DFT results

crystal; symmetry; system; theory; result; measured
Y2CoZn; P4/mmm; neutral Co-on-Zn antisite, 32-atom cell; DFT-r2SCAN; "mean outward shift of the defect site's first shell of neighbours -0.035 Å; largest shift of a host atom 0.066 Å"; -
TaRuAu; I4mm; (110) surface, 9.3 Å film; DFT-PBEsol; work function 4.95 eV; -
In5N2P2Sb; I-4m2, tetragonal; (1 0 0) face, 5.9 Å thick layer; PET-OMAD-S (machine-learned potential); surface energy 0.68 J/m²; -
AgGaOS; P21/c; (001) surface, 8.7 Å film; DFT-r2SCAN; electron affinity 4.27 eV; -
MgVO3; Cmcm, orthorhombic; (1 1 0) face, 14.0 Å thick layer; DFT-HSE06; electron affinity 2.22 eV; -
HgZnSSe; P222_1, orthorhombic; (1 1 0) face, 12.2 Å thick layer; AM05; ionization potential 5.53 eV; -
3R-NbSe2; R3m, rhombohedral; -; r2SCAN+D3(BJ); "lattice constant a 3.456 Å; lattice constant c 19.12 Å; density 6.320 g/cm³; mean distance to the nearest neighbour 2.596 Å; mean distance from Nb to its 6 nearest neighbours 2.597 Å"; "a = 3.45 Å (3R); NbSe2 (P63/mmc): density 6.3 g/cm³"
HfTi4C5; R-3m, rhombohedral; neutral Ti monovacancy (V_Ti) (site 2 of 2), pure-element reservoirs, 40-atom supercell; DFT-r2SCAN; formation energy 9.68 eV; -
MnP-type RhAs; -; -; DFT-r2SCAN; volume 15.6 Å³ per atom; volume 15.09 Å³/atom (diffraction)
La2Au3Al4Ge; P-4m2; neutral Ge interstitial, 30-atom cell; DFT-r2SCAN; density of states within about 0.4 eV of the Fermi level 0.295 states/eV per atom; -
GaSb; Fm-3m, cubic; -; DFT-r2SCAN; volume 23.6 Å³ per atom; -
BeZnSnGeP4; I-4, tetragonal; -; DFT-r2SCAN; volume 20.0 Å³ per atom; -